[r2SCAN+D3(BJ)-ATM] gamma-tellurium dioxide: calculated widest gap in the density of states around E_F = 3.499 eV, calculated HOMO-LUMO gap = 3.499 eV [measured: TeO2 (amorphous): optical gap 3.79 eV (UV optical absorption)]
[r2SCAN+rVV10] rhombohedral Ba1 Ge7 P12 (R-3, No. 148): calculated widest gap in the density of states around E_F = 1.264 eV, calculated HOMO-LUMO gap = 1.264 eV [measured: band gap 1.6 eV (powder, diffuse reflectance)]